Calculated properties

Within r2SCAN, Sn₇C [Amm2] is found to have an atomic volume of 30.0 Å³ per atom.
SnSe₂O₆ [P2₁/c] was studied in MACE-MPA-0 (machine-learned potential), where its atomic volume equals 16.2 Å³ per atom.
In experiments on HfGeO4 (I41/a), the volume is 10.34 Å³/atom (diffraction). Within r2SCAN, HfGeO4 [I41/amd] is found to have an atomic volume of 11.6 Å³ per atom.
Within PBEsol, LiCuGa₂Se₃S [Cm] is found to have an atomic volume of 21.1 Å³ per atom.
Within CHGNet 0.3.0 (machine-learned potential), Ga₅N₃As₂ [R3m] (ε_biax = -1% in the (101̄0) plane) is found to have an atomic volume of 15.4 Å³ per atom.
Within r2SCAN, Ti₂VSi₂ [P4/mbm] (uniaxial [110] strain of -1%) is found to have an atomic volume of 14.4 Å³ per atom.
AgPS [Pnma] (ε_biax = +2.4% in the (001) plane) was studied in HSE06, where its atomic volume equals 21.5 Å³ per atom.
Within PBEsol, HfZrIn [P4/nmm] (-2.4% biaxial strain in the (110) plane) is found to have an atomic volume of 21.6 Å³ per atom.
Within OFR2, TaPdS₂ [P6̄m2] is found to have an atomic volume of 17.5 Å³ per atom.
Within r2SCAN, Ta2Sn [I4/mmm] is found to have an atomic volume of 19.0 Å³ per atom.
Within PBEsol, SrNi₂Cu₃ [P6/mmm] is found to have an atomic volume of 14.5 Å³ per atom.
Within PET-OMat-S (machine-learned potential), Cu2In [P4/nmm] is found to have an atomic volume of 16.0 Å³ per atom.
Within vdW-DF3-opt1, GaAl3N4 [R3m] (at 4 GPa) is found to have an atomic volume of 10.6 Å³ per atom.
Within rVV10, SiHF3 [Cmc21] is found to have an atomic volume of 14.1 Å³ per atom.
Within PBEsol+D3(BJ), GaAlN₂ [P4/mmm] (ε_biax = +2% in the (100) plane) is found to have an atomic volume of 9.0 Å³ per atom.
Within HISS+SOC, SrRhSi [P4/nmm] is found to have an atomic volume of 24.5 Å³ per atom.
In experiments on LaInO3 (Pnma), the volume is 13.97 Å³/atom (295 K, diffraction). perovskite LaInO₃ was studied in SevenNet-0 (machine-learned potential), where its atomic volume equals 14.5 Å³ per atom.
PbSe₂ [I4/mcm] (uniaxial [100] strain of -0.75%) was studied in sX-LDA, where its atomic volume equals 25.9 Å³ per atom.
Ca₄N₂ClI [R3̄m] (ε_biax = -2.4% in the (112̄0) plane) was studied in SevenNet-l3i5 (machine-learned potential), where its atomic volume equals 20.6 Å³ per atom.
Rb2PdAsP [P21/m] was studied in MACE-MPA-0 (machine-learned potential), where its atomic volume equals 30.8 Å³ per atom.
When LaVO4 (P21/c) at ambient pressure is measured, the volume is 13.90 Å³/atom (293 K, diffraction). Within r2SCAN+D3(BJ)-ATM, LaVO₄ [I4₁/a] (under 1.5 GPa) is found to have an atomic volume of 13.2 Å³ per atom.
Within r2SCAN, Cd3HgSTe3 [P3m1] (-1.5% uniaxial strain along [11-20]) is found to have an atomic volume of 32.6 Å³ per atom.
Within MACE-MPA-0 (machine-learned potential), La₂Zn₂AsSbO₂ [P4mm] (ε_biax = +2.4% in the (001) plane) is found to have an atomic volume of 20.6 Å³ per atom.
CdZn2In2O6 [R3m] (at 2.5 GPa) was studied in PBEsol, where its atomic volume equals 13.2 Å³ per atom.
Within HSE06, HgAl₂ [Fm3̄m] is found to have an atomic volume of 20.5 Å³ per atom.
F [R3̄m] (under 6 GPa) was studied in HSE06+D3, where its atomic volume equals 11.3 Å³ per atom.
Sc₂SnSb [R3̄m] was studied in LDA, where its atomic volume equals 23.7 Å³ per atom.
SrRuIrSe₆ [P312] was studied in OFR2, where its atomic volume equals 22.9 Å³ per atom.
Within PBEsol, RbTaSI2Cl2 [C2] is found to have an atomic volume of 34.2 Å³ per atom.
Measurements on unstrained CdO (Fm-3m) find a volume of 12.95 Å³/atom (diffraction). Within r2SCAN, wurtzite CdO (ε_biax = +1.5% in the (101̄0) plane) is found to have an atomic volume of 16.4 Å³ per atom.
Within LDA, Hf₂TiSe₃S₃ [P1] is found to have an atomic volume of 21.1 Å³ per atom.
zinc-blende SiGe was studied in r2SCAN, where its atomic volume equals 21.3 Å³ per atom.